Simulation summary

Q: What does r2SCAN+U+rVV10 give for nickel(III) oxyhydroxide (Cm)?
A: The enthalpy of formation is -0.99 eV/atom.
In experiments on NiO(OH) (phase not stated), the formation enthalpy is -391.2 kJ/mol (298 K).

Task: estimate the r2SCAN meta-GGA result for K3AlSb2 (Ibam).
Answer: enthalpy of formation -0.58 eV/atom

Q: What does r2SCAN meta-GGA give for lithium magnesium germanate (Pmn2_1)?
A: The enthalpy of formation is -2.36 eV/atom.

Q: What does r2SCAN+rVV10 give for Y2TeSe2 (Immm)?
A: The enthalpy of formation is -2.01 eV/atom.

Task: estimate the HSEsol result for CaFe2O4-type strontium yttrium oxide.
Answer: enthalpy of formation -3.55 eV/atom

Task: estimate the r2SCAN+rVV10 result for Tl2SnAs2Se6 (P-3).
Answer: enthalpy of formation -0.34 eV/atom

Task: estimate the r2SCAN meta-GGA result for Co3InC (Pm-3m).
Answer: enthalpy of formation 0.10 eV/atom

Q: What does r2SCAN+rVV10 give for Bi5ScO9 (Cm)?
A: The enthalpy of formation is -1.63 eV/atom.

Q: What does HSE06 hybrid DFT give for Ba3CrO6 (C2/m)?
A: The enthalpy of formation is -2.12 eV/atom.

Q: What does r2SCAN meta-GGA give for TlCrS2 (R3m)?
A: The enthalpy of formation is -0.84 eV/atom.

Q: What does r2SCAN meta-GGA give for IrGe (Pnma)?
A: The enthalpy of formation is -0.34 eV/atom.
In experiments on it, the formation enthalpy is -66.2 kJ/mol (by direct synthesis calorimetry).

Q: What does r2SCAN meta-GGA give for Li3Mg5PbBi3 (R3m)?
A: The enthalpy of formation is -0.45 eV/atom.

Task: estimate the r2SCAN meta-GGA result for Y3InN2 (P6_3/mmc).
Answer: enthalpy of formation -1.47 eV/atom

Q: What does r2SCAN meta-GGA give for YCu4In (F-43m)?
A: The enthalpy of formation is -0.30 eV/atom.

Q: What does r2SCAN meta-GGA give for Na2CoO3 (Cmc2_1)?
A: The enthalpy of formation is -1.47 eV/atom.

Q: What does HSE06 hybrid DFT give for Cu3SiO4 (C2)?
A: The enthalpy of formation is -1.32 eV/atom.

Q: What does r2SCAN meta-GGA give for Rb2Ca(TeO3)2 (R-3m)?
A: The enthalpy of formation is -1.84 eV/atom.

Task: estimate the r2SCAN meta-GGA result for ordered ZnSiAs0.5P1.5 (C2).
Answer: enthalpy of formation -0.37 eV/atom

Q: What does r2SCAN+rVV10 give for GaSe2 (P21/c)?
A: The enthalpy of formation is -0.46 eV/atom.

Task: estimate the r2SCAN meta-GGA result for LaCu2GaGe (P4/nmm).
Answer: enthalpy of formation -0.57 eV/atom

Task: estimate the r2SCAN+rVV10 result for BaAg2Te2 (Pnma).
Answer: enthalpy of formation -0.92 eV/atom

Q: What does r2SCAN meta-GGA give for antiperovskite MgCo3C?
A: The enthalpy of formation is 0.05 eV/atom.

Task: estimate the r2SCAN meta-GGA result for KAs4O6(N3) (P6/mmm).
Answer: enthalpy of formation -0.98 eV/atom

Q: What does r2SCAN meta-GGA give for YNiSi3 (Cmmm)?
A: The enthalpy of formation is -0.71 eV/atom.

Task: estimate the r2SCAN meta-GGA result for L12 Fe3Pt (Pm-3m).
Answer: enthalpy of formation -0.15 eV/atom

Q: What does r2SCAN meta-GGA give for RbYO2 (R-3m)?
A: The enthalpy of formation is -2.96 eV/atom.

Task: estimate the r2SCAN meta-GGA result for Zr3V4Fe2 (P-1).
Answer: enthalpy of formation -0.07 eV/atom

Task: estimate the r2SCAN meta-GGA result for Li3Pd4Bi (I4/mmm).
Answer: enthalpy of formation -0.42 eV/atom

Q: What does r2SCAN meta-GGA give for TcIr3 (P63/mmc)?
A: The enthalpy of formation is -0.17 eV/atom.

Task: estimate the r2SCAN meta-GGA result for Fe6AlGe (P4/mmm).
Answer: enthalpy of formation -0.13 eV/atom

Task: estimate the r2SCAN+U result for SrV10O15 (Cmce).
Answer: enthalpy of formation -2.54 eV/atom

Q: What does r2SCAN meta-GGA give for shandite-type Rh3Pb2Se2?
A: The enthalpy of formation is -0.38 eV/atom.